Within PBEsol, NaCl-type scandium monoselenide is found to have a V/N of 19.6 Å³ per atom. In the lab, ScSe (Fm-3m) shows a volume of 20.09 Å³/atom (diffraction).
Within TASK, SrZnOTe (space group Cmcm) is found to have a theoretical difference between the minimum direct gap and the fundamental gap with the TASK functional of 0.07 eV.
kappa-gallium(III) oxide was studied in r²SCAN (remark: without LO-TO splitting), where its highest optical phonon frequency at Γ equals 776 1/cm. As measured, Ga2O3 (orthorhombic kappa (epsilon), Pna21) has a highest zone-centre phonon of 782.3 cm⁻¹ (film, 293 K, polarized micro-Raman).
Within HSE06+D3, Ti(NO3)4 (titanium nitrate) (space group P2_1/c) is found to have a theoretical Eg of 4.78 eV.
Within r²SCAN, Ti6N (space group P-31m) is found to have a heat of formation of -0.61 eV per atom.
Within HSE06, Ra2Ge (space group Pnma) is found to have a V/N of 43.3 Å³ per atom.
Within r²SCAN, the (121) ScHf4TaGe4 surface (space group P4/m) is found to have a surface energy per unit area of 1.75 J m⁻².
Zn3MoN4 (space group Pmn2_1) was studied in r²SCAN (remark: without LO-TO splitting), where its highest optical phonon frequency at Γ equals 848 1/cm.
PbCuAsS3 (space group Pmn21) was studied in r²SCAN, where its net magnetization equals 0.00 μB/atom.
SmBS3 (space group Pna2_1) was studied in r²SCAN (remark: 4f moments left out), where its net magnetization equals 0.00 μB/atom.
SbO2(OH) (space group Fdd2) was studied in Boltzmann equation in the hybrid HSE06, where its average phonon linewidth-to-frequency ratio at 300 K from the Boltzmann transport equation with HSE06 equals 31.16 %.
BiPd2Te3 (space group P-3m1) was studied in r2SCAN+rVV10, where its net magnetization equals 0.00 μB/atom.
Mg2Ga2Te2S3 (space group P-3m1) was studied in HSE06, where its theoretical smallest direct gap equals 2.87 eV, its ρ_calc equals 3.95 g/cm^3 and its decomposition energy (negative if stable) equals 17 meV atom⁻¹.
Ru5Rh4 (space group R-3m) was studied in r2SCAN+rVV10, where its net magnetization equals 0.00 μB/atom.
Within r²SCAN, Zr3MoRuGa (space group P3m1) is found to have a ρ_calc of 8.21 g/cm^3, a decomposition energy (negative if stable) of 92 meV atom⁻¹ and a N(EF) of 0.45 per eV per atom.
Within r²SCAN, Li2Pr2Cu15 (space group R-3m) (remark: 4f levels left out) is found to have a theoretical Eg of 0.00 eV.
Within r²SCAN, Sc3GeN2 (space group P6_3/mmc) is found to have a line resistivity at 8 nm linewidth and 300 K (square cross-section, r2SCAN with any spin-orbit coupling correction) of 40.7 μΩ·cm, a r2SCAN Drude scattering time τ of electrons at 300 K, including any SOC correction of 11.1 fs, a ρph(77 K) from Ziman's formula (r2SCAN, with any SOC correction) of 6.84 μΩ·cm, a plasma frequency ωp (r²SCAN, with any spin-orbit correction) of 3.64 eV, a temperature coefficient of the phonon-limited resistivity at 300 K of 0.356 % per K and a maximum-to-minimum directional resistivity ratio from r2SCAN with any spin-orbit coupling correction of 9.51.
Within an optimally tuned hybrid (PBE-based, with a spin-orbit correction), pyrochlore yttrium pyrogermanate (space group Fd-3m) is found to have a theoretical Eg^dir − Eg (optimally tuned hybrid) of 0.10 eV.
Within r²SCAN, In6Ti2O13 (space group R-3) is found to have an electronic part of the relative permittivity at the r²SCAN level of 4.18.
MgSc4S7 (space group Cm) was studied in BSE on r2SCAN, where its sulfur K-edge XANES linear dichroic signal equals 0.14 Mb and its BSE core-exciton binding energy of the first S K-edge peak equals -1.7 eV.
CaNiIn4 (space group Cmcm) was studied in the RPA on formation and cohesion (on r2SCAN's orbitals) (remark: from fcc In), where its RPA energy of formation ΔEf equals -0.31 eV per atom.
Within r2SCAN+U, PdCrSbO6 (space group P4_2nm) is found to have a largest atomic magnetic moment of 2.38 μ_B, a magnetization of 0.00 T and an energetic preference for ferromagnetism over the lowest-lying alternative ordering of -5 meV per magnetic atom.
Within r2SCAN, at 300 K with vibrations, scheelite-type LLF is found to have a V(300 K) from r2SCAN with phonon contributions of 11.63 Å³ per atom.
Within r2SCANh, BaHgS2 (space group Pmc21) is found to have a theoretical Eg of 2.00 eV.